DFT results

Calculations on ZrTa2B (C2/m, #12) with PBEsol yield a V/N of 16.5 Å³ per atom. Calculations on AlB2-type YB2 (P6/mmm, #191) with PBEsol yield a V/N of 11.8 Å³ per atom. Experiment gives YB2 (P6/mmm) a volume of 12.12 Å³/atom (diffraction). With HSE06, we obtain for LaNbO4 (F-43m, #216) a V/N of 35.3 Å³ per atom. Experimentally, LaNbO4 (C2/c) has a volume of 13.85 Å³/atom (diffraction). With PBEsol, we obtain for cubic BAs (F-43m, #216) a V/N of 13.7 Å³ per atom. In experiments on BAs (F-43m), the volume is 13.63 Å³/atom (diffraction). Calculations on Y2IrIn (P4/mmm) with BEEF-vdW yield a V/N of 23.9 Å³ per atom. Calculations on Ti3Ge5As (C2, #5) with HSE06 yield a V/N of 15.6 Å³ per atom. With LDA, we obtain for YAu2Mg2 (I4/mmm) a V/N of 20.2 Å³ per atom. With HSE06, we obtain for Cu2ZnSnS4 (I-4) (+2.4% biaxial strain in the (001) plane) a V/N of 20.6 Å³ per atom. In the lab, unstrained Cu2ZnSnS4 (I-4) shows a volume of 20.02 Å³/atom (293 K, diffraction). Calculations on ZrGeO4 (Cmmm, #65) with PBEsol yield a V/N of 11.1 Å³ per atom. Measurements on ZrGeO4 (I41/a) find a volume of 10.41 Å³/atom (diffraction). Calculations on Cr2FeAl (Pmmm) (-2.4% biaxial strain in the (001) plane) with PBEsol yield a V/N of 11.1 Å³ per atom. Calculations on Ba3HfSn2O9 (P-3m1, #164) with PET-MAD-S 1.6 (machine-learned potential) yield a V/N of 14.3 Å³ per atom. Calculations on Sc2TiO (P63/mmc, #194) with r2SCAN yield a V/N of 15.9 Å³ per atom.